PET-OMAD-S+D3(BJ) (machine-learned potential) predicts that bismuth tetrathiophosphate (space group I$\bar{4}$) (remark: without LO-TO splitting) has a highest optical phonon frequency at Γ of 527 1/cm. GGA-PBEsol gives InGaAlP$_{3}$ (space group Imm2) (remark: without LO-TO splitting) a highest optical phonon frequency at Γ of 426 1/cm. MACE-MPA-0 (machine-learned potential) predicts that Co$_{3}$NiFe$_{4}$ (space group Im$\bar{3}$m) (remark: without LO-TO splitting) has a highest optical phonon frequency at Γ of 268 1/cm. PET-OMAD-S (machine-learned potential) predicts that Hg4ZnTe5 (space group I-4m2) (remark: without LO-TO splitting) has a highest optical phonon frequency at Γ of 173 1/cm. GGA-PBE predicts that M'-yttrium orthotantalate ((001) in-plane biaxial strain of -0.8%) (remark: without LO-TO splitting) has a highest optical phonon frequency at Γ of 794 1/cm. When unstrained YTaO4 (M' (modified monoclinic), P2/c) is measured, the highest zone-centre phonon is 818 cm⁻¹ (powder, Raman-active modes only, Raman spectroscopy). PET-OMat-S (machine-learned potential) gives Ni$_{2}$TeCS$_{2}$ (space group P2$_{1}$) (remark: without LO-TO splitting) a highest optical phonon frequency at Γ of 769 1/cm. PET-MAD-S 1.6 (machine-learned potential) gives AuCu3-type ThSn$_{3}$ ((001) in-plane biaxial strain of -3%) (remark: without LO-TO splitting) a highest optical phonon frequency at Γ of 149 1/cm. CHGNet 0.3.0 (machine-learned potential) predicts that ordered Zr$_{0.5}$Ti$_{0.5}$O$_{2}$ (space group I$\bar{4}$m2) (+3% [001] uniaxial strain) (remark: without LO-TO splitting) has a highest optical phonon frequency at Γ of 606 1/cm. Experimentally, unstrained Zr0.5Ti0.5O2 (zirconium titanate, Zr/Ti disordered, Pbcn) has a highest zone-centre phonon of 790 cm⁻¹ (powder, Raman spectroscopy). GGA-PBEsol predicts that Rb$_{4}$TiSe$_{4}$ (space group P$\bar{4}$3m) (cell parameters taken from Cs$_{4}$TiSe$_{4}$) (remark: without LO-TO splitting) has a highest optical phonon frequency at Γ of 321 1/cm. r²SCAN+rVV10 gives palladous chloride (space group C2/m) (remark: without LO-TO splitting) a highest optical phonon frequency at Γ of 323 1/cm. GGA-PBEsol gives Cs4SnGeCl12 (space group R-3m) (remark: without LO-TO splitting) a highest optical phonon frequency at Γ of 318 1/cm. MACE-MPA-0 (machine-learned potential) gives GeTi$_{5}$C$_{5}$Sn (space group Cm) (remark: without LO-TO splitting) a highest optical phonon frequency at Γ of 687 1/cm.